In the lab, TiO2 (anatase, I41/amd) at ambient pressure shows a smallest direct gap of 3.5 eV. Calculations on TiO2 [Pca2_1] (at p = 7.5 GPa) with HSE06 yield a theoretical smallest direct gap of 3.798 eV.
As measured, GaP (wurtzite, P63mc) has a band gap of 2.13 eV (nanostructure, 4 K). Calculations on hexagonal GaP with HSE06 yield a theoretical smallest direct gap of 2.100 eV.
With HSEsol, we obtain for TiPtS4 [P2/m] a theoretical smallest direct gap of 1.125 eV.
Calculations on ordered Hf0.5Zr0.5O2 [I4_1md] with HSE06 yield a theoretical smallest direct gap of 5.361 eV.
With SCAN, we obtain for Pb2HfZrO6 [Fm-3m] a theoretical smallest direct gap of 2.682 eV.
With HSE06@PBE, we obtain for HfS2 [P6_3mc] a theoretical smallest direct gap of 2.893 eV.
With mBJ, we obtain for α-CsSnI3 [Pm-3m] (-2% uniaxial strain along [001]) a theoretical smallest direct gap of 0.593 eV.
When unstrained Si3N4 (cubic spinel, Fd-3m) is measured, the band gap is 4.8 eV (powder, soft X-ray absorption and emission spectroscopy). With HSE06@PBE, we obtain for beta-Si3N4 [P6_3/m] (biaxially strained by -2.4% in the (0001) plane) a theoretical smallest direct gap of 5.683 eV.